Calculated properties

With a learned potential, harmonic, on a structure that the potential relaxed and DFT didn't, we obtain for GaMoO4 (C2/m) a lowest optical phonon at Γ (negative if imaginary) by a learned potential of 109 cm⁻¹, a highest phonon at Γ without the LO shift by a learned potential of 865 cm⁻¹, a lowest phonon among the waves that double the cell (negative if imaginary) by a learned potential of 49 cm⁻¹, a most imaginary phonon (negative, or 0 if there is none) by a learned potential of 0 cm⁻¹, a top of the phonon spectrum by a learned potential of 904 cm⁻¹ and a mean phonon frequency by a learned potential of 408 cm⁻¹.
Calculations on YNiIr3Pt (P-6m2) (element: Y) with a learned potential, harmonic, on a structure that the potential relaxed and DFT didn't yield a lowest optical phonon at Γ (negative if imaginary) by a learned potential of 33 cm⁻¹, a highest phonon at Γ without the LO shift by a learned potential of 262 cm⁻¹, a lowest phonon among the waves that double the cell (negative if imaginary) by a learned potential of 24 cm⁻¹, a most imaginary phonon (negative, or 0 if there is none) by a learned potential of 0 cm⁻¹, a top of the phonon spectrum by a learned potential of 288 cm⁻¹ and a mean phonon frequency by a learned potential of 139 cm⁻¹.
Calculations on La2O3 (P6_3/mmc) with a learned potential, harmonic, on a structure that the potential relaxed and DFT didn't yield a lowest optical phonon at Γ (negative if imaginary) by a learned potential of -20 cm⁻¹, a highest phonon at Γ without the LO shift by a learned potential of 538 cm⁻¹, a lowest phonon among the waves that double the cell (negative if imaginary) by a learned potential of -15 cm⁻¹, a most imaginary phonon (negative, or 0 if there is none) by a learned potential of -20 cm⁻¹ and a top of the phonon spectrum by a learned potential of 564 cm⁻¹. When La2O3 (P-3m1) is measured, the highest zone-centre phonon is 408 cm⁻¹ (single crystal, Raman spectroscopy).
Calculations on LaIBr2 (P2_1/m) with a learned potential, harmonic, on a structure that the potential relaxed and DFT didn't yield a lowest optical phonon at Γ (negative if imaginary) by a learned potential of 68 cm⁻¹, a highest phonon at Γ without the LO shift by a learned potential of 155 cm⁻¹, a lowest phonon among the waves that double the cell (negative if imaginary) by a learned potential of 24 cm⁻¹, a most imaginary phonon (negative, or 0 if there is none) by a learned potential of 0 cm⁻¹, a top of the phonon spectrum by a learned potential of 180 cm⁻¹ and a mean phonon frequency by a learned potential of 105 cm⁻¹.
With a learned potential, harmonic, on a structure that the potential relaxed and DFT didn't, we obtain for AgBe2AlS4 (R3m) a lowest optical phonon at Γ (negative if imaginary) by a learned potential of 25 cm⁻¹, a highest phonon at Γ without the LO shift by a learned potential of 614 cm⁻¹, a lowest phonon among the waves that double the cell (negative if imaginary) by a learned potential of 14 cm⁻¹, a most imaginary phonon (negative, or 0 if there is none) by a learned potential of 0 cm⁻¹, a top of the phonon spectrum by a learned potential of 657 cm⁻¹ and a mean phonon frequency by a learned potential of 317 cm⁻¹.
Calculations on Li2InSn (Fm-3m) with PET-MAD, harmonic (on a structure that the potential relaxed and DFT didn't) yield a lowest optical phonon at Γ (negative if imaginary) by a learned potential of 75 cm⁻¹, a highest phonon at Γ without the LO shift by a learned potential of 296 cm⁻¹, a lowest phonon among the waves that double the cell (negative if imaginary) by a learned potential of -25 cm⁻¹, a most imaginary phonon (negative, or 0 if there is none) by a learned potential of -25 cm⁻¹ and a top of the phonon spectrum by a learned potential of 327 cm⁻¹.
With PET-OMAD, harmonic (on a structure that the potential relaxed and DFT didn't), we obtain for PdAsH (Imma) a lowest optical phonon at Γ (negative if imaginary) by a learned potential of 75 cm⁻¹, a highest phonon at Γ without the LO shift by a learned potential of 945 cm⁻¹, a lowest phonon among the waves that double the cell (negative if imaginary) by a learned potential of 48 cm⁻¹, a most imaginary phonon (negative, or 0 if there is none) by a learned potential of 0 cm⁻¹, a top of the phonon spectrum by a learned potential of 1019 cm⁻¹ and a mean phonon frequency by a learned potential of 323 cm⁻¹.
Calculations on InMo3Te3 (P6_3/m) (element: Te) with a learned potential, harmonic, on a structure that the potential relaxed and DFT didn't yield a lowest optical phonon at Γ (negative if imaginary) by a learned potential of 43 cm⁻¹, a highest phonon at Γ without the LO shift by a learned potential of 271 cm⁻¹, a lowest phonon among the waves that double the cell (negative if imaginary) by a learned potential of 24 cm⁻¹, a most imaginary phonon (negative, or 0 if there is none) by a learned potential of 0 cm⁻¹, a top of the phonon spectrum by a learned potential of 279 cm⁻¹ and a mean phonon frequency by a learned potential of 144 cm⁻¹.
With PET-MAD, harmonic, on a structure that the potential relaxed and DFT didn't, we obtain for LiTaH4 (P4/mmm) (element: H) a lowest optical phonon at Γ (negative if imaginary) by a learned potential of 245 cm⁻¹, a highest phonon at Γ without the LO shift by a learned potential of 1625 cm⁻¹, a lowest phonon among the waves that double the cell (negative if imaginary) by a learned potential of 45 cm⁻¹, a most imaginary phonon (negative, or 0 if there is none) by a learned potential of 0 cm⁻¹, a top of the phonon spectrum by a learned potential of 1680 cm⁻¹ and a mean phonon frequency by a learned potential of 893 cm⁻¹.
With a learned potential, harmonic, on a structure that the potential relaxed and DFT didn't, we obtain for Os2Au3Al3 (P4/mmm) a lowest optical phonon at Γ (negative if imaginary) by a learned potential of 55 cm⁻¹, a highest phonon at Γ without the LO shift by a learned potential of 363 cm⁻¹, a lowest phonon among the waves that double the cell (negative if imaginary) by a learned potential of 28 cm⁻¹, a most imaginary phonon (negative, or 0 if there is none) by a learned potential of 0 cm⁻¹, a top of the phonon spectrum by a learned potential of 367 cm⁻¹ and a mean phonon frequency by a learned potential of 182 cm⁻¹.
Calculations on Li4Ir (I4_1/amd) (element: Li) with a learned potential, harmonic, on a structure that the potential relaxed and DFT didn't yield a lowest optical phonon at Γ (negative if imaginary) by a learned potential of -95 cm⁻¹, a highest phonon at Γ without the LO shift by a learned potential of 478 cm⁻¹, a lowest phonon among the waves that double the cell (negative if imaginary) by a learned potential of -93 cm⁻¹, a most imaginary phonon (negative, or 0 if there is none) by a learned potential of -95 cm⁻¹ and a top of the phonon spectrum by a learned potential of 478 cm⁻¹.
Calculations on MgRuGe (Pnma) (element: Ge) with a learned potential, harmonic, on a structure that the potential relaxed and DFT didn't yield a lowest optical phonon at Γ (negative if imaginary) by a learned potential of 78 cm⁻¹, a highest phonon at Γ without the LO shift by a learned potential of 288 cm⁻¹, a lowest phonon among the waves that double the cell (negative if imaginary) by a learned potential of 46 cm⁻¹, a most imaginary phonon (negative, or 0 if there is none) by a learned potential of 0 cm⁻¹, a top of the phonon spectrum by a learned potential of 294 cm⁻¹ and a mean phonon frequency by a learned potential of 188 cm⁻¹.